crystal & symmetry & system & observed & method & remark & result \\
\hline
B2 TiRu & Pm$\bar{3}$m, cubic & - & - & AM05 & - & Debye temperature (elastic) 505.9 K \\
MAX-phase Ti$_2$CGe & - & - & - & DFT (PBEsol) & - & atomic volume 13.0 Å^3/atom \\
ordered HgSe$_{0.75}$S$_{0.25}$ & P$\bar{4}$3m, cubic & - & - & DFT (PBEsol) & - & speed of sound (shear waves, polycrystal) 1.348 km s⁻¹; Debye temperature (elastic) 148.9 K \\
wurtzite indium monophosphide & P6$_3$mc, hexagonal & - & InP (P63mc): electron mass = 0.078 m_e (nanostructure, along c, magneto-photoluminescence up to 29 T) & DFT (PBEsol) & - & electron effective mass m* 0.05 mₑ \\
AlB2-type scandium diboride & P6/mmm, hexagonal & at 1.5 GPa & - & DFT (r2SCAN) & without LO-TO splitting & highest phonon wavenumber at q = 0 (without LO–TO splitting) 766 cm-1 \\
hcp elemental cadmium & - & - & resistivity = 6.8 μΩ cm (in the basal plane, 298 K), resistivity = 7.65 μΩ cm (hexagonal, single crystal, along c, 273 K), electron–phonon coupling constant = 0.4 (empirical, from tunnelling, Tc and specific heat) & DFT (r2SCAN) & - & phonon-induced electrical resistivity parallel to the basal plane at 300 K 8.816 μΩ-cm; phonon-limited resistivity along the c axis at 300 K 12.07 μΩ-cm; electron-phonon mass enhancement parameter λ 0.541; electron mean free path (EMFP) at 300 K 13.83 nm \\
aluminium antimonide & - & ε_[110] = -3%, uniaxial & - & rSCAN & - & E(ε) − E(0) 7.506 meV atom⁻¹; uniaxial stress (tension positive) -2.737 GPa \\
SrAu2Si2 & I4/mmm & - & volume = 19.36 Å³/atom (diffraction) & PET-OMAD-S (machine-learned potential) & - & atomic volume 19.4 Å^3/atom \\
TaSiC2 & R3m & - & - & DFT (PBEsol) & - & formation energy 0.09 eV atom⁻¹ \\
ordered GaP$_{0.5}$Sb$_{0.5}$ & R$\bar{3}$m, rhombohedral & - & - & DFT (LDA) & - & formation energy -0.03 eV atom⁻¹ \\
cubic lanthanum dihydride & - & +3% biaxial strain in (001), no Poisson relaxation & - & DFT (r2SCAN) & - & product of resistivity and electron mean free path in the ab plane 18.42 10⁻¹⁶ Ω m²; ρ$_{0λ}$ along c 17.51 10⁻¹⁶ Ω m²; E(ε) − E(0) 11.57 meV atom⁻¹; average of the two in-plane principal stresses (tension taken as positive) 3.866 GPa \\
GeSi3 & P-4m2 & -1.6% biaxial strain in the (001) plane & - & DFT (r2SCAN) & - & atomic volume 20.3 Å^3/atom \\
ordered W$_{0.25}$Mo$_{0.75}$ & P2/m, monoclinic & - & - & DFT (LDA) & - & formation energy 0.00 eV atom⁻¹ \\
GaAlN2 & R3m & -1.6% biaxial strain in the (0001) plane & - & DFT (PBE) & - & electron effective mass m* 0.23 mₑ \\
TaWC & P3m1 & on the lattice of TaNbC & - & DFT (PBEsol) & - & average nearest-neighbor distance 2.160 Å; mean distance between the tungsten site and the 3 closest atoms 2.143 Å \\
ordered W$_{0.6}$Mo$_{0.4}$ & R$\bar{3}$m, rhombohedral & - & - & DFT (PBEsol) & - & lattice parameter a 4.448 Å; c-axis length 13.62 Å; ρ 15.87 g/cm^3; average nearest-neighbor distance 2.721 Å \\
RuNi & R$\bar{3}$m, rhombohedral & - & - & DFT (PBEsol) & - & Debye temperature (elastic) 522.1 K \\
B1 sodium bromide & - & - & volume = 26.65 Å³/atom (305 K, diffraction) & PET-OMAD-S (machine-learned potential) & - & atomic volume 26.1 Å^3/atom \\
L10 AuCu & P4/mmm, tetragonal & at 3 GPa & AuCu (fcc, Fm-3m) at ambient pressure: Young's modulus = 102.97 GPa (polycrystal) & DFT (PBEsol) & - & average DOS within approximately ±0.2 eV of the Fermi level 0.303 states/eV per atom; average v$_F$ 10.69 10⁵ m/s; modulus of rigidity (Hill average) 40.64 GPa; Young's modulus E in the Hill approximation 113.7 GPa; elastic constant C$_{11}$ 226.8 GPa; elastic constant C$_{12}$ 162.6 GPa \\
GaBP$_2$ & P3m1, trigonal & - & - & DFT (PBE) & - & wavenumber of the lowest-lying optical phonon at the Brillouin zone centre (negative if imaginary) 116.3 cm-1 \\
HfNi$_2$Si$_2$ & I4/mmm, tetragonal & - & - & DFT (PBEsol) & - & lattice parameter a 3.711 Å; c-axis length 9.604 Å; ρ 8.840 g/cm^3; average nearest-neighbor distance 2.365 Å \\
CaBe$_2$Sb$_2$ & P$\bar{3}$m1, trigonal & - & - & GW (G0W0@PBE) & - & calculated E$_{gap}$ 0.90 eV \\
CaZn2O3 & I4/mmm & - & - & AM05 & doubtful: it includes the strain energy of another functional's geometry & formation energy -2.01 eV atom⁻¹ \\
hexagonal close-packed elemental magnesium & - & - & - & DFT (r2SCAN) & doubtful & average v$_F$ 9.201 10⁵ m/s \\